{"compound": "moganite (silica)", "method": "r2SCAN", "one-dimensional r.m.s. amplitude of vibration of silicon atoms at 298 K [angstrom]": 0.077, "one-dimensional r.m.s. amplitude of vibration of oxygen atoms at 298 K [angstrom]": 0.106}
{"compound": "InGa2CrS6", "space_group": "C2/c", "system": "at 300 K", "method": "r2SCAN", "median phonon mean free path for heat conduction [nm]": 120, "median group speed of heat-conducting phonon modes [km s⁻¹]": 3.0, "median phonon lifetime (heat-carrying modes) [ps]": 33}
{"compound": "orthorhombic BaYCuSeS2", "space_group": "Cmcm, orthorhombic", "system": "mobile electrons", "method": "HSE06+SOC", "thermoelectric power at 600 K and a carrier density of 1e+18 cm⁻³ [μV K⁻¹]": -527, "thermoelectric power at 600 K and a carrier density of 1e+19 cm⁻³ [μV K⁻¹]": -331, "thermoelectric power at 600 K and a carrier density of 1e+20 cm⁻³ [μV K⁻¹]": -150}
{"compound": "cubic aluminum nitride", "space_group": "F-43m, cubic", "method": "r2SCAN", "temperature coefficient of the valence band edge at room temperature (fixed lattice) [meV/K]": 0.25, "VBM ZPR (fixed lattice) [meV]": 237, "VBM renormalization at room temperature without thermal expansion [meV]": 276}
{"compound": "Sr3CuPtO6", "space_group": "C2/c", "system": "at 300 K", "method": "r2SCAN", "a-axis phonon thermal conductivity κph [W/m-K]": 5.4, "κL,b [W/m-K]": 3.9, "lattice thermal conductivity κl in the c direction [W/m-K]": 6.0}
{"compound": "ThReB4", "space_group": "Cmmm", "method": "HSE06+SOC", "thermoelectric power of the undoped crystal at room temperature with density-of-states scattering [μV K⁻¹]": -9, "thermoelectric power of the undoped crystal at 600 K with density-of-states scattering [μV K⁻¹]": -15, "thermoelectric power of the undoped crystal at 900 K with density-of-states scattering [μV K⁻¹]": -20}
{"compound": "triclinic La2GeO4(CO3)", "space_group": "P-1, triclinic", "method": "r2SCAN", "average on-site IFC (La) [N/m]": 185, "average on-site IFC (Ge) [N/m]": 586, "average on-site IFC (C) [N/m]": 870, "average on-site IFC (O) [N/m]": 285}
{"compound": "orthorhombic Rb2PdSe2", "space_group": "Immm, orthorhombic", "method": "r2SCAN+rVV10", "V/N [A^3/atom]": 28.8}
{"compound": "triclinic Ba2YGaS5", "space_group": "P-1, triclinic", "system": "mobile holes (h⁺)", "method": "r2SCAN+SOC", "maximum S²σ/τ at room temperature [×10¹⁰ W/(m K² s)]": 5.1, "maximum S²σ/τ at 600 K [×10¹⁰ W/(m K² s)]": 11, "maximum S²σ/τ at 900 K [×10¹⁰ W/(m K² s)]": 15}
{"compound": "monoclinic Ti(SeO3)2", "space_group": "P21/c, monoclinic", "method": "r2SCAN", "highest LO frequency of the IR-active modes [cm^-1]": 913}
{"compound": "defect chalcopyrite mercury thiogallate", "method": "r2SCAN", "remark": "signs depend on the cell's orientation", "piezoelectric constant d14 [pC/N]": 9.0, "piezoelectric constant d15 [pC/N]": -6.3, "piezoelectric constant d31 [pC/N]": -4.3, "piezoelectric constant d36 [pC/N]": 8.5}
{"compound": "rhombohedral KNdS2", "space_group": "R-3m, rhombohedral", "system": "at 300 kelvin", "method": "r2SCAN+rVV10", "a-axis phonon thermal conductivity κph [W/m-K]": 5.4, "κL,b [W/m-K]": 5.4, "lattice thermal conductivity κl in the c direction [W/m-K]": 2.6}
{"compound": "indium vanadate-III", "system": "at 600 kelvin", "method": "r2SCAN", "cubic anharmonic force as a percentage of the harmonic force at classical thermal displacements": 20, "four-phonon share of heat-carrying phonon scattering in per cent": 13, "percentage of lattice thermal conductivity from wave-like tunnelling": 6}
{"compound": "Tl2SiSe3", "space_group": "P-1", "system": "holes", "method": "HSE06+SOC", "thermoelectric power at 900 K and a carrier density of 1e+18 cm⁻³ [μV K⁻¹]": 694, "thermoelectric power at 900 K and a carrier density of 1e+19 cm⁻³ [μV K⁻¹]": 496, "thermoelectric power at 900 K and a carrier density of 1e+20 cm⁻³ [μV K⁻¹]": 300, "thermoelectric power at 900 K and a carrier density of 1e+21 cm⁻³ [μV K⁻¹]": 123}
{"compound": "half-Heusler HfRhSb", "method": "HSE06", "optical permittivity ε_opt": 13.7, "n": 3.71, "double refraction": 0.000, "sub-bandgap reflectance": 0.331, "αel [Å³ per formula unit]": 11.9}
{"compound": "orthorhombic PdPtS2", "space_group": "Pmmm, orthorhombic", "system": "mobile electrons", "method": "HSE06+SOC", "thermoelectric power at 900 K and a carrier density of 1e+18 cm⁻³ [μV K⁻¹]": -543, "thermoelectric power at 900 K and a carrier density of 1e+19 cm⁻³ [μV K⁻¹]": -428, "thermoelectric power at 900 K and a carrier density of 1e+20 cm⁻³ [μV K⁻¹]": -244, "thermoelectric power at 900 K and a carrier density of 1e+21 cm⁻³ [μV K⁻¹]": -98}
{"compound": "Sr7CaPt2O12", "space_group": "R32", "method": "r2SCAN", "strongest infrared line wavenumber [cm^-1]": 473, "integrated molar absorption coefficient of the strongest IR band [km/mol]": 2912, "total intensity of the IR-active modes [km/mol]": 12403, "highest LO frequency of the IR-active modes [cm^-1]": 597}
{"compound": "tetragonal Ca3SnSe4", "space_group": "P4/mmm, tetragonal", "method": "r2SCAN and r2SCAN+rVV10", "optical permittivity ε_opt": 10.9, "ionic dielectric constant": 91.0, "n": 3.30, "double refraction": 1.042, "sub-bandgap reflectance": 0.286, "αel [Å³ per formula unit]": 38.3}
{"compound": "rhombohedral Zn4SeS3", "space_group": "R3m, rhombohedral", "system": "mobile electrons", "method": "HSE06+SOC", "thermoelectric power at room temperature and a carrier density of 1e+18 cm⁻³ [μV K⁻¹]": -279, "thermoelectric power at room temperature and a carrier density of 1e+19 cm⁻³ [μV K⁻¹]": -111, "thermoelectric power at room temperature and a carrier density of 1e+20 cm⁻³ [μV K⁻¹]": -28}
{"compound": "rhombohedral Bi2ZnMnO6", "space_group": "R3, rhombohedral", "method": "r2SCAN+U", "remark": "without LO-TO splitting", "top zone-centre optical mode [cm^-1]": 659}
{"compound": "zircon-type scandium arsenate", "system": "mobile electrons", "method": "r2SCAN+SOC", "thermoelectric power at room temperature and a carrier density of 1e+18 cm⁻³ [μV K⁻¹]": -423, "thermoelectric power at room temperature and a carrier density of 1e+19 cm⁻³ [μV K⁻¹]": -231, "thermoelectric power at room temperature and a carrier density of 1e+20 cm⁻³ [μV K⁻¹]": -84, "thermoelectric power at room temperature and a carrier density of 1e+21 cm⁻³ [μV K⁻¹]": -43}
{"compound": "monoclinic MnCl2·2H2O", "space_group": "C2/m, monoclinic", "method": "r2SCAN+U+rVV10", "V/N [A^3/atom]": 12.6, "lab value": "volume = 13.22 Å³/atom (diffraction)"}
{"compound": "monoclinic Ag2Al2SnS6", "space_group": "C2/m, monoclinic", "method": "r2SCAN", "remark": "without LO-TO splitting", "top zone-centre optical mode [cm^-1]": 430}
{"compound": "monoclinic calcium pentafluoroaluminate", "space_group": "P21/c, monoclinic", "system": "mobile electrons", "method": "r2SCAN+SOC", "thermoelectric power at 600 K and a carrier density of 1e+18 cm⁻³ [μV K⁻¹]": -511, "thermoelectric power at 600 K and a carrier density of 1e+19 cm⁻³ [μV K⁻¹]": -314, "thermoelectric power at 600 K and a carrier density of 1e+20 cm⁻³ [μV K⁻¹]": -137}